Simulation summary

AuCu3-type Al$_{3}$U was studied in revPBE+D3 (remark: in its own antiferromagnetic order), where its net spin moment equals 0.0 Bohr magnetons per atom.
CY$_{2}$ electride was studied in BEEF-vdW, where its ΔE$_{f}$ equals -0.3 eV/atom.
the cobalt sulfide CoS$_{2}$ (space group Pa$\bar{3}$) was studied in vdW-DF2, where its net spin moment equals 0.3 Bohr magnetons per atom. In the lab, it shows a saturation moment per atom of 0.293 μB (pyrite).
the strontium hafnium oxide SrHfO$_{3}$ (space group Pnma) (r2SCAN-optimized structure) was studied in hybrid DFT (HSE06), where its calculated lowest direct bandgap equals 5.86 eV. Experiment gives SrHfO3 (Pnma) a band gap of 6.1 eV (film, spectroscopic ellipsometry).
Within vdW-DF3-opt2, α-MnO$_{4}$S is found to have a Mn spin magnetic moment m$_{s}$ of 4.10 Bohr magnetons. As measured, it has an ordered moment of 4.8 μB (for Mn, at 4.2 K, by neutron diffraction, on a polycrystal).
Within r²SCAN+D3, CaSnSiO5 (space group C2/c) is found to have an atomic volume of 12 Å³/atom. Experiment gives it a volume of 12.13 Å³/atom (300 K, diffraction).
MnSn$_{2}$ intermetallic (space group I4/mcm) was studied in revPBE, where its unit-cell edge length a equals 6.747 angstrom and its c-axis lattice parameter equals 5.475 angstrom. Experimentally, MnSn2 (I4/mcm) has a = 6.65, c = 5.43 Å (CuAl2 type (C16)).
spinel Cr$_{2}$MnS$_{4}$ was studied in DFT (r2SCAN), where its longitudinal velocity of sound equals 6.13 km/s, its shear wave velocity equals 3.18 km/s and its Debye temperature θ$_{D}$ equals 399 K.
Within PBE+D3, Ge$_{3}$NaP$_{3}$ (space group Pmc2$_{1}$) is found to have a unit-cell edge length a of 3.621 angstrom, a b lattice parameter of 8.215 angstrom and a c-axis lattice parameter of 10.262 angstrom. Measurements on it find a = 3.628, b = 8.407, c = 10.332 Å (93 K, diffraction, on the paper's own axes).
cubic diamond (C) was studied in AM05 (remark: the same as without the splitting, since it has no polar mode), where its NAC-corrected ω$_{max}$ at Γ equals 1313 cm⁻¹. Experiment gives it a zone-centre LO phonon of 1332.5 cm⁻¹ (diamond, TO and LO equal, Raman).
Within DFT (LDA), zircon-type O$_{4}$TbV is found to have an atomic volume of 13 Å³/atom. Experimentally, O4TbV (I41/amd) has a volume of 13.58 Å³/atom (diffraction).
cubic Laves phase Al$_{2}$Lu was studied in MS2, where its ΔE$_{f}$ equals -0.5 eV/atom.
Within HSE06+D3, YbP (space group Fm-3m) is found to have a ΔE$_{f}$ of -1.5 eV/atom.
Within B3LYP, the barium vanadium oxide Ba$_{3}$V$_{4}$O$_{13}$ (space group C2/c) (remark: it relaxed far from the starting structure) is found to have an electronic part of the relative permittivity (ε$_{el}$) of 3.09.
Within r²SCAN+rVV10, perovskite GeO$_{3}$Sr is found to have an atomic volume of 11 Å³/atom. Measurements on GeO3Sr (C2/c) find a volume of 15.91 Å³/atom (293 K, diffraction).
the rubidium zirconium fluoride Rb$_{2}$ZrF$_{6}$ (space group P$\bar{3}$m1) was studied in HSEsol, where its unit-cell edge length a equals 6.103 angstrom and its c-axis lattice parameter equals 4.756 angstrom. When it is measured, a = 6.16, c = 4.82 Å (diffraction).
Within r²SCAN+D3, cubic Laves phase Co$_{2}$Ta is found to have a unit-cell edge length a of 6.724 angstrom. In the lab, it shows a = 6.732 Å (MgCu2 type (C15)).
Within r²SCAN0, B$_{4}$Li$_{2}$O$_{7}$ (space group I4$_{1}$cd) is found to have a ΔE$_{f}$ of -2.6 eV/atom. Experiment gives it a formation enthalpy of -3390 kJ/mol, or -2.703 eV/atom (298.15 K, National Bureau of Standards selected thermochemical value).
Within DD-RSH-CAM with spin-orbit coupling, 2H-Se$_{2}$W (geometry: r2SCAN-rVV10) is found to have a calculated energy band gap of 1.4 eV. When it is measured, the band gap is 1.2 eV (n-type).
Within r²SCANh, cubic perovskite CaCl$_{3}$Cs (space group Pm$\bar{3}$m) (geometry: r2SCAN-rVV10) is found to have a calculated energy band gap of 7.0 eV.
the cesium palladium selenide Cs$_{2}$PdSe$_{8}$ (space group I4$_{1}$/acd) was studied in vdW-DF2, where its unit-cell edge length a equals 15.619 angstrom and its c-axis lattice parameter equals 13.484 angstrom.
spinel ZnGa2O4 (space group Fd-3m) was studied in AM05, where its elastic modulus C$_{33}$ equals 252 GPa, its elastic modulus C$_{44}$ equals 111 GPa and its elastic modulus C$_{66}$ equals 111 GPa.
Within HSEsol, UB4 (space group P4/mbm) is found to have a ΔE$_{f}$ of -0.6 eV/atom. Measurements on it find a formation enthalpy of -245.7 kJ/mol (298 K).
Within optB86b-vdW, cubic ClNaO$_{3}$ is found to have a calculated lowest direct bandgap of 5.54 eV.
Within optB86b-vdW, galena (PbS) is found to have an aggregate shear modulus of 31.8 GPa, an orientation-averaged Young's modulus of 80.7 GPa, an orientation-averaged Poisson's ratio of 0.267, an elastic modulus C$_{11}$ of 143 GPa, an elastic modulus C$_{12}$ of 15.0 GPa and an elastic modulus C$_{13}$ of 15.0 GPa. Measurements on it find a shear modulus of 34.3 GPa (isotropic-solid value), a Young's modulus of 70.2 GPa (rock salt, ultrasonic sound velocity), a Poisson's ratio of 0.28 (galena, isotropic mean value for mineral), a C11 of 126.1 GPa (rock salt, 300 K) and a C12 of 29.8 GPa (300 K).
rocksalt LaS was studied in revPBE+D3, where its aggregate shear modulus equals 41.6 GPa, its orientation-averaged Young's modulus equals 108 GPa, its orientation-averaged Poisson's ratio equals 0.296, its elastic modulus C$_{11}$ equals 226 GPa, its elastic modulus C$_{12}$ equals 19.3 GPa and its elastic modulus C$_{13}$ equals 19.3 GPa.
Within rev-vdW-DF2, BrLaO (space group P4/nmm) is found to have an atomic volume of 21 Å³/atom. When it is measured, the volume is 21.31 Å³/atom (diffraction).
tetragonal AuCsI$_{3}$ perovskite (space group I4/mmm) was studied in r²SCAN, corrected for spin-orbit coupling, where its ΔE$_{f}$ equals -0.8 eV/atom.
delta-AlHO$_{2}$ (space group Pmn2$_{1}$) was studied in B3LYP, where its aggregate shear modulus equals 124 GPa, its orientation-averaged Young's modulus equals 286 GPa, its orientation-averaged Poisson's ratio equals 0.158, its elastic modulus C$_{11}$ equals 426 GPa, its elastic modulus C$_{12}$ equals 73.7 GPa and its elastic modulus C$_{13}$ equals 113 GPa. In experiments on AlHO2 (Pmn21), the shear modulus is 145.2 GPa (single crystal, Brillouin scattering).
the indium iodide InI (space group Cmcm) was studied in r²SCAN, corrected for spin-orbit coupling, where its ΔE$_{f}$ equals -0.5 eV/atom. Experimentally, InI (Cmcm) has a formation enthalpy of -115.9 kJ/mol (orthorhombic, 298 K).
MgCu2-type Fe$_{2}$Y was studied in MS2, where its ΔE$_{f}$ equals 0.1 eV/atom.
Within BEEF-vdW, Cr2(SO4)3 (space group R-3) is found to have a Cr spin magnetic moment m$_{s}$ of 2.45 Bohr magnetons.